trigonal NbSiC2 [P3m1, trigonal] by MACE-MPA-0 (machine-learned potential) (remark: without LO-TO splitting) => highest optical phonon frequency at Γ 713 cm⁻¹
rock-salt TiC [Fm-3m], +1.5% biaxial strain in the (001) plane, other dimensions held by MEAM (force field) (remark: without LO-TO splitting) => highest optical phonon frequency at Γ 721 cm⁻¹
rhombohedral MoAsBr [R3m, rhombohedral], under an applied pressure of 1 GPa by PBE+D3(BJ) (remark: without LO-TO splitting) => highest optical phonon frequency at Γ 310 cm⁻¹
cubic C [Fd-3m, cubic] by DFT-LDA (remark: without LO-TO splitting) => highest optical phonon frequency at Γ 1323 cm⁻¹ [experimental value: highest zone-centre phonon 1332.3 cm⁻¹ (diamond, triply degenerate, only first-order mode, Raman)]
rhombohedral ordered Ga0.5Al0.5N [R-3m, rhombohedral] by PET-MAD-S 1.6+D3(BJ) (machine-learned potential) (remark: without LO-TO splitting) => highest optical phonon frequency at Γ 720 cm⁻¹
CsAlSe2 [Fd-3m] by MACE-MPA-0 (machine-learned potential) (remark: without LO-TO splitting) => highest optical phonon frequency at Γ 334 cm⁻¹
tetragonal ordered Hf0.5Zr0.5O2 [P-4m2, tetragonal], (001) biaxial strain, ε = -1.6% by GGA-PBE (remark: without LO-TO splitting) => highest optical phonon frequency at Γ 674 cm⁻¹
2H-PbI2 [P-3m1, trigonal], (0001) biaxial strain, ε = -3% by rev-vdW-DF2 (remark: without LO-TO splitting) => highest optical phonon frequency at Γ 118 cm⁻¹ [experimental value: PbI2 (layered hexagonal, P-3m1): highest zone-centre phonon 94.1 cm⁻¹ (film, 300 K, Raman)]
ordered In0.5Ga0.5S, isolated sheet by r²SCAN (remark: without LO-TO splitting) => highest optical phonon frequency at Γ 335 cm⁻¹
cubic ordered AlAs0.75P0.25 [P-43m, cubic] by DFT-LDA (remark: without LO-TO splitting) => highest optical phonon frequency at Γ 403 cm⁻¹
InGaTe2 [P63mc] by PET-OMAD-S+D3(BJ) (machine-learned potential) (remark: without LO-TO splitting) => highest optical phonon frequency at Γ 250 cm⁻¹
trigonal CdHgZnS3 [P3m1, trigonal] by GGA-PBE (remark: doubtful: the pseudopotential, basis or grid may have caused an error; without LO-TO splitting) => highest optical phonon frequency at Γ 308 cm⁻¹
hcp Pd by GGA-PBE (remark: without LO-TO splitting) => highest optical phonon frequency at Γ 212 cm⁻¹
monoclinic SnCd3Se2Te2 [Pm, monoclinic] by rVV10 (remark: without LO-TO splitting) => highest optical phonon frequency at Γ 139 cm⁻¹
SiGe [I-4m2], -1.6% biaxial strain in the (001) plane by Tersoff (force field) (remark: without LO-TO splitting) => highest optical phonon frequency at Γ 520 cm⁻¹ [experimental value: Si0.5Ge0.5 (diamond-type random alloy, Fd-3m): highest zone-centre phonon 490 cm⁻¹ (film, 300 K, Raman scattering)]
monoclinic LuGa3O6 [Cm, monoclinic] by SevenNet-0 (machine-learned potential) (remark: without LO-TO splitting) => highest optical phonon frequency at Γ 714 cm⁻¹
trigonal ordered Hg0.5Cd0.5Se [P3m1, trigonal] by PBEsol+D3(BJ) (remark: without LO-TO splitting) => highest optical phonon frequency at Γ 191 cm⁻¹
orthorhombic WRu3 [Pmmm, orthorhombic] by DFT-LDA (remark: without LO-TO splitting) => highest optical phonon frequency at Γ 213 cm⁻¹
tetragonal Pt2CuAl [P4/mmm, tetragonal], +3.6% strain along [001], no Poisson relaxation by DFT-LDA (remark: without LO-TO splitting) => highest optical phonon frequency at Γ 245 cm⁻¹
TaSnS4, isolated sheet by GGA-PBE (remark: without LO-TO splitting) => highest optical phonon frequency at Γ 328 cm⁻¹
hexagonal NaCdC12 [P6/mmm, hexagonal] by GFN1-xTB (tight binding) (remark: without LO-TO splitting) => highest optical phonon frequency at Γ 1427 cm⁻¹
orthorhombic TiTaAl6 [Cmmm, orthorhombic] by PET-OMAD-S (machine-learned potential) (remark: without LO-TO splitting) => highest optical phonon frequency at Γ 369 cm⁻¹
SnSiO4 [Cmmm] by GGA-PBEsol (remark: without LO-TO splitting) => highest optical phonon frequency at Γ 826 cm⁻¹
wurtzite CdSe by GGA-PBE (remark: without LO-TO splitting) => highest optical phonon frequency at Γ 173 cm⁻¹
α-quartz SiO2, (0001) biaxial strain, ε = -1.5% by GGA-PBE (remark: without LO-TO splitting) => highest optical phonon frequency at Γ 1125 cm⁻¹ [experimental value: unstrained SiO2 (P3221): highest zone-centre phonon 1157 cm⁻¹ (1.5 K, infrared reflectivity fit)]
trigonal LaYO3 [P3m1, trigonal], under an applied pressure of 5 GPa by GGA-PBEsol (remark: without LO-TO splitting) => highest optical phonon frequency at Γ 507 cm⁻¹
cubic NiFe [Pm-3m, cubic] by GGA-PBEsol (remark: without LO-TO splitting) => highest optical phonon frequency at Γ 220 cm⁻¹
Cd3ZnSe4 [P-43m], on the lattice of Cd3ZnS4 by PET-OMat-S (machine-learned potential) (remark: without LO-TO splitting) => highest optical phonon frequency at Γ 241 cm⁻¹
ZrO2 [P42/nmc] by r²SCAN (remark: without LO-TO splitting) => highest optical phonon frequency at Γ 647 cm⁻¹ [experimental value: highest zone-centre phonon 648 cm⁻¹ (tetragonal, powder, Raman spectroscopy)]
hexagonal CsCdBr3 [P63/mmc, hexagonal], [11-20] axis strained uniaxially by +1% by GGA-PBE (remark: without LO-TO splitting) => highest optical phonon frequency at Γ 167 cm⁻¹
rhombohedral ZrGe2N4 [R3m, rhombohedral] by PET-MAD-S 1.6 (machine-learned potential) (remark: without LO-TO splitting) => highest optical phonon frequency at Γ 896 cm⁻¹
Si3C2Ge [I-4m2] by DFT-LDA (remark: without LO-TO splitting) => highest optical phonon frequency at Γ 697 cm⁻¹